AM05 predicts that Lu2CrAuC (P4/mmm) (at 4 GPa) (remark: doubtful: differences from other cells or methods may come from unequal k-meshes, smearings or other settings) has a largest atomic spin magnetic moment of 2.283 Bohr magnetons.

DFT (PBEsol) predicts that K₄SnGeSe₂Te₂ (Pm, #6) has a hole eff. mass (directional harmonic avg.) of 0.378 m₀, a G_VRH of 7.20 GPa, a Hill-averaged Young's modulus of 18.72 GPa, a frequency of the highest optical mode at Γ in the computed cell of 246.8 cm-1, a mixing energy relative to K₂SnSeTe and K₂GeSeTe in the P21/m structure of -1.953 meV/atom and a ν (Hill average) of 0.301.

DFT (LDA) gives ScInW₂N₆ (Pm, #6) ((100) plane strained biaxially by -2%) a volume per atom of 13.5 Å^3/atom.

DFT (PBEsol) predicts that HgBe₃S₃Se (R3m, #160) (remark: doubtful) has an εs of 10.6.

DFT (r2SCAN) gives Mg₂Zn₃Al (R-3m, #166) a wavenumber of the lowest-lying optical phonon at the Brillouin zone centre (negative if imaginary) of 76.43 cm-1.

PET-MAD-S 1.6 (machine-learned potential) gives AlB₃PNAs₂ (Cm, #8) a polycrystalline shear wave velocity of 4.519 km/s and a Debye temperature ΘD from the average sound velocity of 640.1 K.

PET-OMAD-S (machine-learned potential) predicts that TaVSi₂ (P2/m, #10) has a heat of formation of -0.32 eV/atom.

DFT (r2SCAN) predicts that ZnSnAs2 (R3m) (remark: without LO-TO splitting) has a top zone-centre optical mode of 243 cm-1.

hybrid DFT (HSE06) predicts that ScPdP (P-62m, #189) has a calculated band gap of 0.00 eV.

DFT (PBEsol) gives Sc₂CrAuC (P4/mmm, #123) (pressure: 4 GPa) a wavenumber of the lowest-lying optical phonon at the Brillouin zone centre (negative if imaginary) of 98.61 cm-1.

DFT (r2SCAN) gives CdIn₂GeSbAs₃ (Cm, #8) (+0.75% strain applied along the [010] axis) a strain energy of 0.350 meV/atom and a tension-positive uniaxial stress of 0.521 GPa.

DFT (LDA) predicts that YLF (P4/mmm, #123) (remark: without LO-TO splitting) has a top zone-centre optical mode of 449 cm-1. In experiments on LiYF4 (I41/a), the highest zone-centre phonon is 447 cm⁻¹ (Raman).

hybrid DFT (HSE06) predicts that Ti3NbPd2 (P4/mmm) (remark: without LO-TO splitting) has a top zone-centre optical mode of 287 cm-1.

SCAN+rVV10 predicts that MoNi₂Al (P4/mmm, #123) (applied [110]–[001] shear of +3%) has a mean density of states in a window of roughly ±0.2 eV centred on EF of 0.760 states/eV per atom, a mean Fermi velocity ⟨vF⟩ of 3.818 10⁵ m/s, a strain energy of 5.393 meV/atom and a shear component of the stress tensor of 4.773 GPa.

DFT (r2SCAN) predicts that BaPtGa (P4/nmm, #129) has a wavenumber of the lowest-lying optical phonon at the Brillouin zone centre (negative if imaginary) of -36.71 cm-1.

optB86b-vdW gives BaMg2Se2S (Imm2) (remark: doubtful: it includes the strain energy of another functional's geometry) a mixing energy relative to BaMg₂S₃ and BaMg₂Se₃ in the Immm structure of 1.201 meV/atom.